{"compound": "rhombohedral BiAlSb2Te6", "space_group": "R3m", "method": "optB88-vdW", "volume [Å3/atom]": 33}
{"compound": "tetragonal trimolybdenum phosphide (Mo3P)", "space_group": "I-42m", "system": "-1.2% biaxial strain in the (001) plane", "method": "DFT-r2SCAN", "volume [Å3/atom]": 14, "observed": "unstrained Mo3P (I-42m): volume 14.46 Å³/atom (173 K, diffraction)"}
{"compound": "orthorhombic SnMgSSe", "space_group": "Pmm2", "system": "on the lattice of PbMgSSe", "method": "TASK", "calculated min. direct gap [eV]": 2.308}
{"compound": "V2MoO8", "system": "sheet, +1% uniaxial strain along a shortest lattice vector", "method": "DFT-PBE", "remark": "doubtful", "VBM depth below vacuum [eV]": 8.4}
{"compound": "rock-salt lead(II) telluride", "space_group": "Fm-3m", "system": "+0.5% uniaxial strain along [001]", "method": "PW91", "ΔE vs. the undeformed cell [meV per atom]": 0.250, "stress along the uniaxial loading direction (positive for tension) [GPa]": 0.516}
{"compound": "orthorhombic CuInF4", "space_group": "Cmmm", "method": "DFT-PBEsol", "magnetization M [Bohr magnetons per atom]": 0.0}
{"compound": "orthorhombic Sc3AlN4", "space_group": "Cmmm", "system": "-1% uniaxial strain along [001]", "method": "DFT-PBEsol", "volume [Å3/atom]": 10}
{"compound": "tetragonal ZrTiNbN3", "space_group": "I4mm", "system": "-0.5% biaxial strain in the (001) plane", "method": "DFT-PBE", "a [angstrom]": 3.121, "c-axis length [angstrom]": 13.37, "crystal density [g/cm³]": 6.989, "average nearest-neighbor distance [angstrom]": 2.150, "smallest first-neighbour distance of niobium [angstrom]": 2.139, "longest Nb bond length in the first coordination shell [angstrom]": 2.363}
{"compound": "trigonal In4Te2SeS", "space_group": "P3m1", "method": "HSE06@PBE", "calculated band gap [eV]": 0.5}
{"compound": "boron arsenide (BAs)", "system": "two-dimensional (2D) nanosheet", "method": "DFT-PBE", "electron affinity (EA) [eV]": 4.2}
{"compound": "tetragonal Hf3TiO8", "space_group": "I-42m", "method": "DFT-HSE06", "calculated min. direct gap [eV]": 5.272}
{"compound": "tetragonal FeCo2Ni", "space_group": "P4/mmm", "system": "+1% uniaxial strain along [100]", "method": "PET-OMat-S (machine-learned potential)", "ΔE vs. the undeformed cell [meV per atom]": 0.421, "stress along the uniaxial loading direction (positive for tension) [GPa]": 1.223}